Q: What does LAK give for ZrHf2GeO8 in Cmmm, no. 65 (remark: doubtful: it includes the strain energy of another functional's geometry)?
A: The formation energy is -3.34 eV atom⁻¹.

Task: estimate the MS2 result for Zr2PbBaO6 in P4mm, no. 99.
Answer: conduction-band effective mass 0.53 m_e

Task: estimate the PET-MAD-S 1.6 (machine-learned potential) result for AgAl in C2/m, no. 12.
Answer: volume 16.4 A^3/atom
In experiments on AgAl (R-3m), the volume is 17.18 Å³/atom (diffraction).

Q: What does RPBE give for La2BiInO6 in P-6m2?
A: The orientationally averaged effective hole mass (harmonic average) is 1.198 m_e.

Task: estimate the DFT-PBE result for NaGe3P3 in Pmc21, no. 26 (biaxial ε∥ = -2%, (001) plane).
Answer: calculated smallest valence-to-conduction band gap at the same k-point 1.616 eV

Task: estimate the DFT-r2SCAN result for V6BC3 in Amm2, no. 38.
Answer: DOS within ~0.2 eV of EF 0.483 states/eV per atom

Q: What does AM05 give for NiFeB2 in Amm2, no. 38 (+2% strain applied along the [010] axis)?
A: The DOS within ~0.2 eV of EF is 0.486 states/eV per atom, the avg. Fermi velocity vF is 2.851 10⁵ m/s, the spin polarization P close to the Fermi level is 0.83 % and the highest spin magnetic moment among all atomic sites is 0.962 μ_B.

Task: estimate the PET-OMat-S (machine-learned potential) result for Co3RuNb2 in P63/mmc, no. 194.
Answer: polycrystalline shear modulus in the Voigt-Reuss-Hill approximation 86.49 GPa, Young's modulus E in the Hill approximation 229.3 GPa, C11 360.1 GPa, C12 137.7 GPa, C13 163.4 GPa and C33 319.1 GPa